| Formula | Symmetry | System | observed | Functional | Result |
|---|---|---|---|---|---|
| Cl<sub>3</sub>GaSe<sub>8</sub>Ti<sub>4</sub> | No. 156 | - | - | r2SCAN+rVV10 | bulk modulus 27 GPa |
| Cu<sub>4</sub>P<sub>5</sub>Rb<sub>2</sub>Rh<sub>2</sub> | No. 139 | - | - | r2SCAN meta-GGA | density 5.22 g/cm³; energy above competing phases 40 meV/atom; cohesive energy 3.91 eV/atom; states at Fermi level 0.38 per eV per atom |
| ordered In<sub>0.5</sub>Al<sub>0.5</sub>BO<sub>3</sub> | No. 148 | - | - | HSE06 hybrid DFT | calculated least direct gap 6.06 eV; calculated band gap with spin-orbit coupling 6.00 eV |
| MoN<sub>2</sub>Ta | No. 194 | (10-12) slab | - | r2SCAN meta-GGA | surface energy 2.62 J/m2 |
| Ho<sub>3</sub>N<sub>2</sub> | No. 164 | - | - | r2SCAN+D4 | shear modulus 60 GPa; Young's modulus 154 GPa |
| Heusler Co<sub>2</sub>GeTi | - | - | formation enthalpy = -237 kJ/mol, or -0.615 eV per atom (give or take 0.039, at 298 K, by direct synthesis calorimetry) | r2SCAN meta-GGA | formation energy -0.50 eV/atom |
| TaNb3Ir5Ga | P2/m | - | - | DFT-LDA | volume 15.0 Å³/atom |
| Ac<sub>2</sub>N<sub>3</sub>Sc | No. 15 | - | - | r2SCAN meta-GGA | shear modulus 45 GPa; Young's modulus 117 GPa |
| CuGe<sub>2</sub>N<sub>3</sub> | No. 36 | - | - | HSE06 hybrid DFT | calculated band gap 2.55 eV |
| Ti2BiSb3 | Fmm2 | - | - | r2SCAN meta-GGA | volume 22.3 Å³/atom |
| As<sub>2</sub>NiRhYb | No. 129 | - | - | r2SCAN meta-GGA | formation energy -0.88 eV/atom |
| Ba8Lu3HfTa4O24 | Pm-3m | - | - | r2SCAN meta-GGA | volume 14.6 Å³/atom |